Calculated properties

At the revPBE level, Sn$_{2}$CGe (No. 160) ((0001)-plane biaxial strain: +2.25%) shows a density of states within about 0.2 eV of the Fermi energy of 0.161 states/eV per atom and a mean Fermi speed of 4.120 10⁵ m/s.
According to PBEsol, Fe$_{2}$CoNi (No. 63) has a computed bandgap energy of 0.00 eV.
At the PBE level, Nb$_{2}$ZrO$_{6}$ (No. 71) shows a formation enthalpy of -2.66 eV atom⁻¹.
At the PBE level, MgCo$_{7}$O$_{8}$ (No. 156) (remark: not the ground state) shows a formation enthalpy of -0.91 eV atom⁻¹.
At the SevenNet-l3i5 (machine-learned potential) level, In$_{2}$BiF (No. 129) shows a lowest zone-center optical phonon frequency (negative if imaginary) of -72.45 1/cm.
According to PET-OMat-S (machine-learned potential), TaNbC2 (P-6m2) has a mean atomic volume of 11.7 A^3/atom.
According to SCAN, GeSnCSe (No. 160) (at 2 GPa) has a density of states within about 0.2 eV of the Fermi energy of 0.361 states/eV per atom and a mean Fermi speed of 7.899 10⁵ m/s.
According to PET-OMAD-S (machine-learned potential), HfTiN$_{2}$ (No. 123) (under biaxial strain of +2% in the (001) plane, other dimensions fixed) has a strain energy E$_{s}$ of 17.43 meV/atom and a mean in-plane stress (negative in compression) of 12.35 GPa.
According to PET-OMat-S (machine-learned potential), face-centered cubic Mg has a Hill-averaged shear modulus G$_{H}$ of 12.10 GPa, a Young's modulus (Voigt–Reuss–Hill average) of 31.65 GPa, a C11 of 35.02 GPa, a C12 of 23.79 GPa, a C44 of 20.09 GPa and a Voigt-Reuss-Hill Poisson ratio ν$_{VRH}$ of 0.308. In experiments on Mg (P63/mmc), the shear modulus is 16.5 GPa (298 K), the Young's modulus is 44.6 GPa (single crystal, Hill average of measured single-crystal constants) and the Poisson's ratio is 0.291 (293 K, isotropic aggregate).
At the r2SCAN level, D03 Fe$_{3}$Si (at 20 GPa) shows a density of states within about 0.2 eV of the Fermi energy of 0.660 states/eV per atom, a mean Fermi speed of 3.971 10⁵ m/s, a spin polarisation near the Fermi level of -18.94 % and a max. atomic spin moment m$_{s}$ of 2.607 μB. Measurements on Fe3Si (D0_3 (AlFe3 type), Fm-3m) at ambient pressure find an ordered moment of 2.2 μB (for Fe, 0 K, C site).
At the PBE level, SnSiO$_{4}$ (No. 186) (lattice fixed to that of GeSiO$_{4}$) shows a computed lowest direct bandgap of 4.376 eV.
According to MACE-MPA-0 (machine-learned potential), FeCoNi$_{2}$ (No. 160) has a lowest zone-center optical phonon frequency (negative if imaginary) of 97.20 1/cm.